Calculated properties

When chalcopyrite cadmium silicon diarsenide [No. 122] (single point on the r2SCAN geometry) is calculated with DD-r2SCANH with spin-orbit coupling, the computed least direct gap is 1.45 eV. As measured, CdSiAs2 (I-42d) has a band gap of 1.6 eV.
When CoP2 (cobalt diphosphide) [No. 14] (single point on the r2SCAN geometry) is calculated with r2SCAN with independent particles and HSE06's gap, where absorption reaches 1 per μm, the computed optical gap is 1.19 eV. Experimentally, it has a band gap of 0.34 eV (powder, temperature dependence of resistivity).
We ran RPBE on BN (boron nitride) [No. 216] and found that its elastic constant C33 is 758 GPa, its elastic constant C44 is 428 GPa and its elastic constant C66 is 428 GPa. When it is measured, the C44 is 480 GPa (cubic).
We ran vdW-DF3-opt2 on B32 LiIn and found that its bulk modulus is 35 GPa. In the lab, LiIn (Fd-3m) shows a bulk modulus of 39 GPa (NaTl type).
We ran B3LYP on La3Si2 [No. 127] and found that its lattice constant a is 8.030 Å and its lattice constant c is 4.562 Å. Experimentally, La3Si2 (P4/mbm) has a = 7.87, c = 4.5 Å.
When AuI [P42/ncm] is calculated with PBEsol, the volume is 31 Å³/atom. When AuI (P42/ncm) is measured, the volume is 32.48 Å³/atom (diffraction).
When Al2W3O12 (aluminium tungstate) [No. 60] is calculated with r2SCAN, the elastic constant C33 is 132 GPa, the elastic constant C44 is 52.5 GPa and the elastic constant C66 is 31.7 GPa.
We ran HISS on Ba2V2Te2O11 [P21/m] (on the r2SCAN structure) and found that its computed least direct gap is 5.18 eV.